HfOSe [P4/nmm, tetragonal]; r²SCAN; volume 15 Å³/atom
InReO4 [I41/a, tetragonal]; r²SCAN; volume 18 Å³/atom
Mn2NiSi6 [Pmmm, orthorhombic]; r²SCAN; volume 13 Å³/atom
La3Mg [P4/mmm]; GGA-PBE; volume 34 Å³/atom
NaScSe2 [Cmmm, orthorhombic]; r²SCAN; volume 23 Å³/atom
orthorhombic strontium hafnate [Pnma, orthorhombic]; HSE; volume 14 Å³/atom
MgVO3 [P-1, triclinic]; r2SCAN+rVV10; volume 10 Å³/atom; vs measured: MgVO3 (Cmmm): volume 13.88 Å³/atom (diffraction)
BiInO3 [R-3]; r²SCAN; volume 14 Å³/atom; vs measured: BiInO3 (Pna21): volume 13.99 Å³/atom (diffraction)
Cs2ZrTe3 [Cmcm, orthorhombic]; HSEsol; volume 44 Å³/atom
CsNi3S4 [P6/mmm, hexagonal]; r2SCAN+rVV10; volume 23 Å³/atom
KCuIn2Se4 [Cc, monoclinic]; r²SCAN; volume 29 Å³/atom
SrCaFe2O6 [Fm-3m, cubic]; r2SCAN+U; volume 11 Å³/atom
HfAs [Fm-3m, cubic]; GGA-PBE; volume 20 Å³/atom
Sr2ScVO6 [Fm-3m, cubic]; r²SCAN; volume 12 Å³/atom
YNiB4 [Cmmm, orthorhombic]; r²SCAN; volume 10 Å³/atom
lead(II) bromide (PbBr2) [Fm-3m, cubic]; vdW-DF-cx; volume 32 Å³/atom; vs measured: PbBr2 (Pnma): volume 30.32 Å³/atom (diffraction)
NaZr2N3 [P-3m1]; r²SCAN; volume 13 Å³/atom
GeNCl [Pca21, orthorhombic]; r2SCAN+D4; volume 20 Å³/atom
Ce3NbP5 [P63/mcm, hexagonal]; GGA-PBE; volume 19 Å³/atom
La2NiTiO6 [P21/c]; GGA-PBE; volume 12 Å³/atom
KNi2P2 [C2/m], no spin; r2SCAN+rVV10; volume 18 Å³/atom
Ba2NbO3(BO3) [R3m, rhombohedral]; r²SCAN; volume 14 Å³/atom
niobium oxynitride (NbON) [P3m1, trigonal]; r2SCAN+rVV10; volume 13 Å³/atom; vs measured: NbON (P21/c): volume 10.65 Å³/atom (diffraction)
GdSc2B6 [P6/mmm, hexagonal]; r²SCAN; volume 11 Å³/atom
cobalt antimony sulfide (CoSbS) [P213, cubic], NSP calculation; GGA-PBE; volume 17 Å³/atom; vs measured: CoSbS (Pmn21): volume 17.15 Å³/atom (diffraction)
LaRhSn [P-62m, hexagonal]; GGA-PBE; volume 23 Å³/atom
CsCu2P4 [I4/mmm, tetragonal]; r²SCAN; volume 20 Å³/atom
K2LiCuS2 [P-4m2, tetragonal]; r²SCAN; volume 21 Å³/atom
KTlCl2 [P4/mmm, tetragonal]; r²SCAN; volume 32 Å³/atom
LiBa2Sb [Fm-3m, cubic]; r2SCAN+rVV10; volume 37 Å³/atom
LiSnTa2S4 [R-3m]; r2SCAN+rVV10; volume 18 Å³/atom
Tl3AsS3 [R3c, rhombohedral]; r2SCAN+rVV10; volume 28 Å³/atom; vs measured: Tl3AsS3 (R3m): volume 26.41 Å³/atom (diffraction)